Calculated properties

Hg6VMg (P-6m2, #187)
functional: BLYP
magnetic moment: 0.4 μB/atom

Cr2As2O7 (C2/m)
functional: PBE+U
magnetic moment: 0.0 μB/atom

γ-iron orthosilicate (Fd-3m, #227)
functional: DFT (LDA)
magnetic moment: 1.1 μB/atom

NiPdCoMn (Pmm2, #25), -3% biaxial strain in the (001) plane
functional: WC
magnetic moment: 1.6 μB/atom

NbMoTiVO8 (Cm)
functional: DFT (LDA)
magnetic moment: 0.1 μB/atom

V3NbO8 (Cmmm, #65)
functional: DFT (PBEsol)
magnetic moment: 0.3 μB/atom

Mn3MgNa2O8 (R-3m, #166)
functional: PBE+U
magnetic moment: 0.6 μB/atom

RuZrPb2O6 (I4/m, #87)
functional: DFT (PBE)
magnetic moment: 0.2 μB/atom

Heusler Co2MnGa (Fm-3m), +4.5% uniaxial strain along [110]
functional: DFT (PBEsol)
magnetic moment: 1.0 μB/atom
lab value: unstrained Co2MnGa (Fm-3m): saturation moment per atom = 1.02 μB

AlRuLa2O6 (P4/mmm, #123)
functional: DFT (PBE)
remark: doubtful
magnetic moment: 0.1 μB/atom

Ni2PtFe3 (P4/mmm, #123)
functional: LDA (VWN)
magnetic moment: 1.6 μB/atom

FeSi-type manganese monosilicide, +1% biaxial strain in the (001) plane
functional: DFT (PBEsol)
magnetic moment: 0.5 μB/atom
lab value: unstrained MnSi (cubic B20, P213): saturation moment per atom = 0.2 μB (single crystal, SQUID magnetometry)

Ag2NiMn (P4/mmm, #123)
functional: DFT (PBE)
magnetic moment: 1.1 μB/atom

Zn3CrAs2Cl2 (Cmm2, #35), +6.75% shear strain between [010] and [001]
functional: r2SCAN+rVV10
magnetic moment: 0.5 μB/atom

Mn2ZrTiO6 (R3), +3.6% biaxial strain in the (0001) plane
functional: RPBE
remark: not the ground state
magnetic moment: 1.0 μB/atom

GdAlO3 (P3m1)
functional: PBE+U
magnetic moment: 1.4 μB/atom

VPtTe4 (P2/m), at 2 GPa
functional: r2SCAN+rVV10
magnetic moment: 0.3 μB/atom

grattarolaite (Fe3PO7)
functional: DFT (LDA)
remark: not the ground state
magnetic moment: 1.4 μB/atom

CuSnO2 (Imma)
functional: DFT (LDA)
magnetic moment: 0.0 μB/atom

CoRuH3 (Cmcm, #63), on the lattice of ZrCoH3
functional: revPBE
magnetic moment: 0.5 μB/atom

Cr5Te8 (C2/m), -1% biaxial strain in the (001) plane
functional: DFT (PBE)
magnetic moment: 0.6 μB/atom
lab value: unstrained CrTe1.6 (alloy, C2/m): saturation moment per atom = 0.9231 μB (saturation magnetization)

FeNi (P4/nmm, #129), +2% biaxial strain in the (110) plane, other dimensions held
functional: DFT (r2SCAN)
magnetic moment: 1.7 μB/atom
lab value: unstrained Fe0.5Ni0.5 (alloy, Fm-3m): saturation moment per atom = 1.56 μB (single crystal, 300 K, disordered, volume magnetization)

CuAu-type PtNi, spins ferromagnetic
functional: DFT (PBEsol)
magnetic moment: 0.5 μB/atom
lab value: Ni0.5Pt0.5 (alloy, Fm-3m): saturation moment per atom = 0.22 μB (average moment per atom)

VP2O7 (P21)
functional: hybrid DFT (HSE06)
magnetic moment: 0.1 μB/atom

Cu2CdSnO4 (P-3m1)
functional: WC
magnetic moment: 0.0 μB/atom

ZrCrN2 (P-6m2)
functional: DFT (r2SCAN)
remark: not the ground state
magnetic moment: 0.8 μB/atom

CuF2 (copper(II) fluoride), 2D form
functional: hybrid DFT (HSE06)
magnetic moment: 0.3 μB/atom

NiFe3Li4O8 (R-3m, #166)
functional: WC
magnetic moment: 0.3 μB/atom

MnFePtNi (Pmmm), +2.4% biaxial strain in the (010) plane
functional: WC
magnetic moment: 1.7 μB/atom

Fe2Co6NiSi3 (I4/mmm), +2% uniaxial strain along [100]
functional: DFT (PBEsol)
magnetic moment: 1.0 μB/atom

Ni2AsP2O10 (P21/m, #11)
functional: DFT (r2SCAN)
magnetic moment: 0.0 μB/atom

V3La2K2O10 (I4/mmm, #139)
functional: PBE+U
magnetic moment: 0.2 μB/atom